Computed values

Task: estimate the GGA-PBEsol result for Cd4SnSe5 (Imm2) (remark: doubtful).
Answer: mean electronic relative permittivity 8.266 and long-wavelength refractive index (mean over directions) 2.875

Q: What does MEAM (force field) give for delta-Ni2Al3 (P-3m1) (-1% uniaxial strain along [11-20])?
A: The volume is 13.9 Å³ per atom.

Q: What does r2SCAN+D3(BJ) give for zinc-blende ZnSe (F-43m) (+4.5% uniaxial strain along [110])?
A: The calculated smallest direct gap is 1.778 eV.
Experimentally, unstrained ZnSe (zincblende, F-43m) has a band gap of 2.7 eV (298 K).

Q: What does HSE give for Sc2Sb (P4/nmm)?
A: The volume is 23.0 Å³ per atom.
In the lab, it shows a volume of 23.09 Å³/atom (293 K, diffraction).

Q: What does GGA-PBEsol give for Mo2C (Pnnm) (on the lattice of Nb2C)?
A: The density of states within about 0.2 eV of the Fermi level is 0.633 states/eV per atom, the Drude plasma energy (mean over directions) is 5.176 eV and the resistivity times mean free path, ρλ (mean over directions) is 8.903 10⁻¹⁶ Ω m².

Task: estimate the HSE06+D3(BJ) result for Hf2Se3Te (P3m1) (-2.25% uniaxial strain along [1-100], other dimensions held).
Answer: density of states within about 0.2 eV of the Fermi level 0.134 states/eV per atom, energy relative to the unstrained cell 4.727 meV/atom and uniaxial stress, positive in tension -2.845 GPa

Q: What does HSE give for Mo4W3Ta (Pmmm) (+0.75% biaxial strain in the (100) plane)?
A: The density of states within about 0.2 eV of the Fermi level is 0.413 states/eV per atom and the mean in-plane stress, positive in tension is 4.373 GPa.

Q: What does HSE give for Mg2Be2STe3 (P-4m2)?
A: The formation energy is -0.76 eV per atom.

Q: What does LDA give for ordered Hf0.5Zr0.5Mo2 (F-43m) (on the lattice of HfZrCo4)?
A: The calculated band gap is 0.00 eV.

Task: estimate the HISS+SOC result for HfCa6Se2S6 (Fm-3m) (remark: without LO-TO splitting).
Answer: highest zone-center phonon frequency 316 cm⁻¹

Task: estimate the BLYP result for Mo7Ti (P4/mmm).
Answer: density of states within about 0.2 eV of the Fermi level 0.548 states/eV per atom

Q: What does optB88-vdW give for AlScY2S6 (R3)?
A: The mean electron effective mass is 1.21 electron masses.

Task: estimate the r2SCAN+D3(BJ)-ATM result for AgKC2 (P4/mmm) (-0.75% biaxial strain in the (110) plane).
Answer: energy relative to the unstrained cell 1.486 meV/atom and mean in-plane stress, positive in tension -1.381 GPa

Task: estimate the HSE result for PbRb2I4 (C2/m).
Answer: lattice constant a 15.67 Å, lattice constant b 4.785 Å, lattice constant c 10.11 Å, density 4.425 g/cm³, mean distance to the nearest neighbour 3.389 Å and β of the conventional cell 118.6 °

Task: estimate the optB88-vdW result for Zn2PdBa (R-3m) (+3.6% biaxial strain in the (0001) plane) (remark: without LO-TO splitting).
Answer: highest zone-center phonon frequency 169 cm⁻¹

Task: estimate the rVV10 result for Hf3STe3Se2 (P1).
Answer: formation energy -1.08 eV per atom

Task: estimate the optB86b-vdW result for PdPt3Si2 (Cm).
Answer: density of states within about 0.2 eV of the Fermi level 0.479 states/eV per atom

Task: estimate the EAM (force field) result for Ag3Pt (Pm-3m) (at 8 GPa) (remark: without LO-TO splitting).
Answer: highest zone-center phonon frequency 213 cm⁻¹

Q: What does GGA-PBEsol give for Sr2Cs2SbAs (P4mm)?
A: The elastic constant C13 is 12.05 GPa, the elastic constant C33 is 29.27 GPa, the elastic constant C44 is 4.27 GPa, the Poisson's ratio (Hill average) is 0.302, the longitudinal speed of sound in a polycrystal is 2.594 km/s and the transverse speed of sound in a polycrystal is 1.382 km/s.

Q: What does PET-OMAD-S (machine-learned potential) give for SnTi (P63/mmc) (on the lattice of TiGe) (remark: without LO-TO splitting)?
A: The highest zone-center phonon frequency is 378 cm⁻¹.

Task: estimate the LDA result for BaLuTe2 (R-3m).
Answer: density of states within about 0.2 eV of the Fermi level 0.425 states/eV per atom and mean Fermi velocity 6.090 10⁵ m/s

Task: estimate the HLE17 result for InSrP (P3m1) (remark: doubtful).
Answer: mean electron effective mass 0.18 electron masses

Task: estimate the HSE result for BiAgBaS3 (P21/m).
Answer: highest zone-centre vibration of the computed cell 263.1 cm⁻¹

Q: What does BEEF-vdW give for Cd4Cl3FAt4 (I-42m)?
A: The volume is 32.9 Å³ per atom.